[HSE06] VB2 (R-3m): mean atomic volume = 8 Å3/atom [experiment: VB2 (P6/mmm): volume = 7.93 Å³/atom (295 K, diffraction)]
[vdW-DF3-opt2] TiMoN (P4/nmm): mean atomic volume = 12 Å3/atom
[HSE06+D3(BJ)] TaNbPt2S6Se2 (Cm), (001)-plane biaxial strain: -1.5%: mean atomic volume = 18 Å3/atom
[GGA-PBEsol] Mg4Zn4S5Se3 (P3m1): mean atomic volume = 22 Å3/atom
[AM05] CaLaAuZn (F-43m): mean atomic volume = 24 Å3/atom
[r2SCAN-L] In7N3Sb4 (R3), external pressure of 6 GPa: mean atomic volume = 23 Å3/atom
[r2SCAN+rVV10] Al7P2Bi3Sb2 (R3m): mean atomic volume = 28 Å3/atom
[r2SCAN+SOC] Rb2GeF2Cl4 (C2/m): mean atomic volume = 25 Å3/atom
[PET-OMAD-S (machine-learned potential)] IrAl5 (Pmmm): mean atomic volume = 15 Å3/atom
[HSE12s] Pt2Mo-type VNi2, uniaxially strained by +3% along [001]: mean atomic volume = 11 Å3/atom [experiment: unstrained VNi2 (Immm): volume = 11.57 Å³/atom (diffraction)]
[GGA-PBEsol] hexagonal GaP, (11-20)-plane biaxial strain: -1.5%: mean atomic volume = 20 Å3/atom [experiment: unstrained GaP (F-43m): volume = 20.24 Å³/atom (diffraction)]
[HISS] CoGa2Se4 (I-42m): mean atomic volume = 24 Å3/atom
[WC] Pb2SrS3 (P-3m1): mean atomic volume = 27 Å3/atom
[LDA] PoGa2Se4 (I4/m): mean atomic volume = 25 Å3/atom
[r2SCAN+D3(BJ)-ATM+SOC] Au3Zn2Al (Cmmm): mean atomic volume = 15 Å3/atom
[PET-OMat-S (machine-learned potential)] La2BiO2 (I4/mmm): mean atomic volume = 24 Å3/atom
[rVV10] Tl3Ga3SeS2Te3 (P1), at 3 GPa: mean atomic volume = 26 Å3/atom
[r²SCAN] NaBC (P-6m2): mean atomic volume = 9 Å3/atom
[BLYP] Sr2Se3 (I4_1md): mean atomic volume = 31 Å3/atom
[optB88-vdW] Bi4Sb2S3 (P-3m1): mean atomic volume = 30 Å3/atom
[LDA] CuPS4 (P-1): mean atomic volume = 21 Å3/atom
[PET-MAD-S 1.6 (machine-learned potential)] LaPdAs2 (R-3m) (remark: doubtful: it relaxed to a cell whose proportions differ from the given one's by over 8%): mean atomic volume = 21 Å3/atom
[WC] MgCu4In (F-43m): mean atomic volume = 14 Å3/atom
[optB88-vdW] LuAsO4 (I4_1/amd), external pressure of 6 GPa: mean atomic volume = 12 Å3/atom [experiment: LuAsO4 (I41/amd) at ambient pressure: volume = 12.53 Å³/atom (diffraction)]